First-principles data

When cubic GaAgLaCa (space group F4̄3m) is calculated with DFT-r2SCAN, the shear modulus is 21.7 GPa, the Young's modulus is 57.0 GPa, the Poisson ratio is 0.31, the density is 5.67 g/cm³, the hydrostatic bulk modulus is 50.7 GPa and the universal anisotropy index is 1.2.

When Ca3Mg2 (space group P4/mbm) is calculated with DFT-r2SCAN, the shear modulus is 11.5 GPa, the Young's modulus is 29.6 GPa, the Poisson ratio is 0.29, the density is 1.60 g/cm³, the hydrostatic bulk modulus is 23.7 GPa and the universal anisotropy index is 1.6.

When orthorhombic PdErGe (space group Imm2) is calculated with DFT-r2SCAN, the shear modulus is 51.0 GPa, the Young's modulus is 133 GPa, the Poisson ratio is 0.30, the density is 10.1 g/cm³, the hydrostatic bulk modulus is 110 GPa and the universal anisotropy index is 0.23.

When Ag2Sc2HfS6 (space group P-31m) is calculated with DFT-r2SCAN, the shear modulus is 20.7 GPa, the Young's modulus is 56.3 GPa, the Poisson ratio is 0.36, the density is 4.98 g/cm³, the hydrostatic bulk modulus is 65.1 GPa and the universal anisotropy index is 6.1.

When orthorhombic AlGaCuZr (space group Pmmm) is calculated with DFT-r2SCAN, the shear modulus is 76.1 GPa, the Young's modulus is 189 GPa, the Poisson ratio is 0.24, the density is 6.50 g/cm³, the hydrostatic bulk modulus is 121 GPa and the universal anisotropy index is 0.18.

When monoclinic Al₂CaF₈ (space group C2/c) is calculated with DFT-r2SCAN, the shear modulus is 25.9 GPa, the Young's modulus is 65.9 GPa, the Poisson ratio is 0.27, the density is 3.03 g/cm³, the hydrostatic bulk modulus is 31.6 GPa and the universal anisotropy index is 3.7.

We ran DFT-r2SCAN on orthorhombic RuTaB (space group Pbam) and found that its shear modulus is 134 GPa, its Young's modulus is 352 GPa, its Poisson ratio is 0.31, its density is 13.4 g/cm³, its hydrostatic bulk modulus is 306 GPa and its universal anisotropy index is 2.6.

When Mg2TiO4 (space group P4122) is calculated with DFT-r2SCAN, the shear modulus is 78.8 GPa, the Young's modulus is 203 GPa, the Poisson ratio is 0.29, the density is 3.55 g/cm³, the hydrostatic bulk modulus is 160 GPa and the universal anisotropy index is 0.74. When it is measured, the density is 3.52 g/cm³ (tetragonal). When Mg2TiO4 (cubic inverse spinel, Fd-3m) is measured, the bulk modulus is 166 GPa (powder, 300 K, high-pressure XRD).

We ran DFT-r2SCAN on cubic Ta₄CuS₈ (space group F4̄3m) and found that its shear modulus is 40.5 GPa, its Young's modulus is 106 GPa, its Poisson ratio is 0.31, its density is 7.11 g/cm³, its hydrostatic bulk modulus is 95.7 GPa and its universal anisotropy index is 0.41.

We ran DFT-r2SCAN on Ti4Co4Ge7 (space group I4/mmm) and found that its shear modulus is 103 GPa, its Young's modulus is 258 GPa, its Poisson ratio is 0.25, its density is 7.55 g/cm³, its hydrostatic bulk modulus is 172 GPa and its universal anisotropy index is 0.05.

We ran DFT-r2SCAN on tetragonal ZnMg₇ (space group I4/mmm) and found that its shear modulus is 15.6 GPa, its Young's modulus is 41.6 GPa, its Poisson ratio is 0.33, its density is 2.30 g/cm³, its hydrostatic bulk modulus is 41.6 GPa and its universal anisotropy index is 6.2.

We ran DFT-r2SCAN on CaMgNiGe2 (space group I-4m2) and found that its shear modulus is 46.8 GPa, its Young's modulus is 117 GPa, its Poisson ratio is 0.25, its density is 4.82 g/cm³, its hydrostatic bulk modulus is 75.7 GPa and its universal anisotropy index is 0.08.

When tetragonal RuNi₂V (space group P4/mmm) is calculated with DFT-r2SCAN, the shear modulus is 127 GPa, the Young's modulus is 326 GPa, the Poisson ratio is 0.28, the density is 9.50 g/cm³, the hydrostatic bulk modulus is 249 GPa and the universal anisotropy index is 0.97.

We ran DFT-r2SCAN on monoclinic BaTeF₆ (space group P2₁/c) and found that its shear modulus is 18.5 GPa, its Young's modulus is 47.0 GPa, its Poisson ratio is 0.27, its density is 4.98 g/cm³, its hydrostatic bulk modulus is 33.7 GPa and its universal anisotropy index is 0.44.

We ran DFT-r2SCAN on orthorhombic Fe₂CaAsN (space group Cmcm) and found that its shear modulus is 70.5 GPa, its Young's modulus is 173 GPa, its Poisson ratio is 0.23, its density is 5.56 g/cm³, its hydrostatic bulk modulus is 106 GPa and its universal anisotropy index is 0.14.

When cubic AgSeF₆ (space group Fm3̄m) is calculated with DFT-r2SCAN, the shear modulus is 12.7 GPa, the Young's modulus is 35.2 GPa, the Poisson ratio is 0.38, the density is 3.51 g/cm³, the hydrostatic bulk modulus is 49.5 GPa and the universal anisotropy index is 10.